{"compound": "tetragonal tungsten disilicide", "space_group": "I4/mmm", "system": "-3.6% [001] uniaxial strain, lateral dimensions fixed", "method": "PET-MAD-S 1.6 (machine-learned potential)", "strain energy per atom [meV/atom]": 29.49, "σ_uniaxial (tensile > 0) [GPa]": -20.74}
{"compound": "cubic magnesium germanide", "lab value": "formation enthalpy = -120 kJ/mol (most negative of the published measurements)", "method": "revTPSS", "formation energy [eV/atom]": -0.30}
{"compound": "ScSbSeTe2", "space_group": "Imm2", "method": "PBEsol", "density [g/cc]": 6.090, "nearest-neighbor distance averaged over all atoms [angstrom]": 2.884, "cell length a [angstrom]": 4.081, "lattice constant b [angstrom]": 5.977, "lattice parameter c [angstrom]": 22.40, "average Sc-site bond length (6 nearest neighbors) [angstrom]": 2.945}
{"compound": "BVO4", "space_group": "I-4", "system": "-0.8% [110] uniaxial strain", "method": "r2SCAN", "conduction-band effective mass [mₑ]": 2.77}
{"compound": "Ba2SrTi3O9", "space_group": "Cmmm", "system": "under an applied pressure of 20 GPa", "method": "r2SCAN", "remark": "doubtful", "hole effective mass (harmonic mean over directions) [mₑ]": 1.112}
{"compound": "AuMnSb", "space_group": "I-4m2", "method": "r2SCAN", "magnetization M [Bohr magnetons per atom]": 0.00}
{"compound": "Pd2NiCd", "space_group": "Pmm2", "system": "ferromagnetic (001) planes stacked antiferromagnetically", "method": "PBE", "largest atomic spin magnetic moment [Bohr magnetons]": 0.380}
{"compound": "Na4MnSiF12", "space_group": "R-3m", "method": "PBEsol", "cell length a [angstrom]": 5.368, "lattice parameter c [angstrom]": 26.31, "density [g/cc]": 3.058, "nearest-neighbor distance averaged over all atoms [angstrom]": 1.962}
{"compound": "Rh2NiCu2Al5", "space_group": "C2/m", "system": "+1.6% [010] uniaxial strain, lateral dimensions fixed", "method": "SevenNet-0 (machine-learned potential)", "strain energy per atom [meV/atom]": 2.086, "σ_uniaxial (tensile > 0) [GPa]": 2.903}
{"compound": "BaLaVO4", "space_group": "I4mm", "method": "r2SCAN", "largest atomic spin magnetic moment [Bohr magnetons]": 1.750}
{"compound": "ordered Si0.5Ge0.5", "space_group": "Pmma", "system": "-3% (010) biaxial strain, out-of-plane dimension fixed", "method": "PBEsol", "nearest-neighbor distance averaged over all atoms [angstrom]": 2.340, "smallest first-neighbour distance of germanium [angstrom]": 2.367, "maximum distance from Ge to its first-shell neighbors [angstrom]": 2.388}
{"compound": "Sr2RuPbO6", "space_group": "P4/mmm", "method": "PBEsol", "atomic volume [Å3/atom]": 13.8}
{"compound": "TiBr2", "system": "sheet, +2.4% uniaxial strain along a shortest lattice vector, other dimensions held", "method": "r2SCAN", "strain energy per atom [meV/atom]": 3.843, "2D uniaxial stress σ (positive in tension) [N/m]": 1.542}
{"compound": "SnSiO3", "space_group": "R-3", "method": "PBEsol", "conduction-band effective mass [mₑ]": 0.85}
{"compound": "AlSb (aluminum antimonide)", "space_group": "Pmmn", "lab value": "AlSb (F-43m): volume = 28.86 Å³/atom (diffraction)", "method": "LDA", "atomic volume [Å3/atom]": 22.6}
{"compound": "PbBr2 (lead bromide)", "space_group": "Cmce", "system": "-0.5% biaxial strain parallel to (001)", "lab value": "unstrained PbBr2 (Pnma): optical gap = 3.93 eV (8 K, two-photon excitation spectroscopy)", "method": "LDA", "calculated smallest valence-to-conduction band gap at the same k-point [eV]": 2.343}
{"compound": "ordered Hf0.5Zr0.5O2", "space_group": "Cmmm", "method": "GW (G₀W₀@PBE)", "calculated Eg [eV]": 5.14}
{"compound": "SiC", "space_group": "P3m1", "lab value": "SiC (β, cubic, F-43m): formation enthalpy = -65.3 kJ/mol (298 K)", "method": "PET-OMAD-S (machine-learned potential)", "formation energy [eV/atom]": -0.27}
{"compound": "NaGa4", "space_group": "I4/mmm", "system": "-2.4% biaxial strain in the (001) plane", "method": "MACE-MPA-0 (machine-learned potential)", "strain energy per atom [meV/atom]": 3.797, "average in-plane stress (tensile positive) [GPa]": -1.277}
{"compound": "ZrSiO4 (zirconium silicate)", "space_group": "Cmmm", "lab value": "ZrSiO4 (amorphous): band gap = 6.0 eV", "method": "GW (G₀W₀@PBEsol)", "calculated Eg [eV]": 3.21}
{"compound": "TaSnSe4", "space_group": "P-3m1", "method": "PBE+D3(BJ)", "electronic DOS in a window of about ±0.2 eV centered on the Fermi energy [states/eV per atom]": 0.341, "G_VRH [GPa]": 25.60, "isotropic Young's modulus in the Voigt–Reuss–Hill (VRH) scheme [GPa]": 63.44, "elastic modulus C11 [GPa]": 122.5, "elastic modulus C12 [GPa]": 30.80, "elastic modulus C13 [GPa]": 14.08}
{"compound": "AlB2-type MgB2", "space_group": "P6/mmm", "lab value": "a = 3.086, c = 3.524 Å (hexagonal), density = 2.57 g/cm³", "method": "PBE", "cell length a [angstrom]": 3.076, "lattice parameter c [angstrom]": 3.514, "density [g/cc]": 2.648, "nearest-neighbor distance averaged over all atoms [angstrom]": 2.017, "smallest first-neighbour distance of magnesium [angstrom]": 2.498, "maximum distance from Mg to its first-shell neighbors [angstrom]": 2.498}
{"compound": "Ga2Al3Sb5", "space_group": "Cm", "method": "HSE06@PBE", "calculated Eg [eV]": 1.19}
{"compound": "AuSi2N3", "space_group": "Cmc2_1", "system": "+1.2% biaxial strain parallel to (100)", "method": "HSE06@PBE", "calculated smallest valence-to-conduction band gap at the same k-point [eV]": 2.871}
{"compound": "RhNiAl2", "space_group": "P4/mmm", "method": "WC", "calculated Eg [eV]": 0.00}
{"compound": "L12 Fe3Ga", "space_group": "Pm-3m", "method": "PBE", "magnetization M [Bohr magnetons per atom]": 1.74}
{"compound": "Hf2TiS3Se3", "system": "nanosheet, isotropic in-plane strain of +3%", "method": "rev-vdW-DF2", "CBM depth below vacuum [eV]": 5.49}
{"compound": "lautite (CuAsS)", "space_group": "Pnma", "system": "-1% biaxial strain parallel to (010)", "lab value": "unstrained CuAsS (Pnma): volume = 19.35 Å³/atom (298 K, diffraction)", "method": "LDA", "atomic volume [Å3/atom]": 18.3}
{"compound": "HfSiO4 (hafnium silicate)", "space_group": "F-43m", "lab value": "HfSiO4 (amorphous): band gap = 6.0 eV", "method": "PBEsol0", "calculated Eg [eV]": 7.11}
{"compound": "L21 VMn2Si", "method": "PBE", "calculated Eg [eV]": 0.00}
{"compound": "Ir2Al9", "space_group": "P2_1/c", "method": "PW91", "electronic DOS in a window of about ±0.4 eV centered on the Fermi energy [states/eV per atom]": 0.223}
{"compound": "cubic Cs3Sb", "space_group": "Fm-3m", "system": "-3% uniaxial strain along [110], other dimensions held", "method": "PBE", "strain energy per atom [meV/atom]": 3.069, "σ_uniaxial (tensile > 0) [GPa]": -0.638}